spinel cobalt chromite
functional: r2SCAN+U
bulk modulus: 198 GPa
measured: bulk modulus = 209 GPa (powder, synchrotron XRD in diamond anvil cell)

Th3TlC2 (P63/mmc)
functional: PBEsol
bulk modulus: 88 GPa

orthorhombic nickel osmium oxide NiOsO₄ (Cmmm)
functional: r2SCAN+U
bulk modulus: 187 GPa

orthorhombic scandium cobalt phosphide Sc₃CoP₂ (Pnma)
functional: r2SCAN
bulk modulus: 116 GPa

monoclinic Fe₃Ir₈ intermetallic (C2/m)
functional: r2SCAN
bulk modulus: 303 GPa

CuCrO2 (P63/mmc)
functional: r2SCAN
bulk modulus: 173 GPa
measured: CuCrO2 (delafossite, R-3m): bulk modulus = 156 GPa (powder, 298 K, 3rd-order Birch-Murnaghan fit, high-pressure XRD)

tetragonal iron titanium tantalum oxide FeTiTaO₆ (P4₂nm)
functional: r2SCAN+U
bulk modulus: 227 GPa

orthorhombic calcium platinum silicide Ca₂PtSi₂ (Immm)
functional: r2SCAN
bulk modulus: 82 GPa